Calculated properties

HSE06 gives F6 Hg1 Rb2 Zn1 (Fm-3m, no. 225) a me* of 0.45 m₀.
HSE12 predicts that Zr3TiSe8 (P-43m) (remark: doubtful) has a me* of 0.86 m₀.
LDA gives C22H18N4O6S2 (P21/c, no. 14) (ε_[100] = +0.5%, uniaxial) (remark: doubtful) a me* of 4.81 m₀.
optPBE-vdW gives C4H6O2 (Fdd2, no. 43) (at 2 GPa) a me* of 1.64 m₀.
GFN1-xTB (tight binding) gives Al1 B4 N5 (I-4, no. 82) (ε_[001] = -3%, uniaxial) a me* of 2.12 m₀.
MS2 gives Cr1 Fr1 Se2 (R-3m, no. 166) a me* of 0.47 m₀.
LDA predicts that β-quartz silicon dioxide (ε_[0001] = +0.8%, uniaxial) has a me* of 0.53 m₀. As measured, SiO2 (amorphous) has an electron mass of 0.5 m_e (film, tunnelling effective mass, thermally grown thin oxide, Fowler-Nordheim tunnelling).
mBJ predicts that CuAu-type InGaP2 (biaxial ε∥ = +2.4%, (001) plane) has a me* of 0.15 m₀. Experimentally, InGaP2 (alloy, F-43m) has an electron mass of 0.092 m_e (film, optically detected cyclotron resonance).
r2SCAN gives NaAlTe2 (P-3m1) a me* of 0.33 m₀.
PBEsol gives As2 Ba3 Be3 H3 P1 (R3, no. 146) a me* of 1.36 m₀.
HSE12s predicts that C10H14N4O3 (P-1) has a me* of 1.45 m₀.
r2SCAN+D3(BJ)-ATM predicts that C3H5N9 (P-1, no. 2) (biaxial ε∥ = -1.5%, (001) plane) has a me* of 2.35 m₀.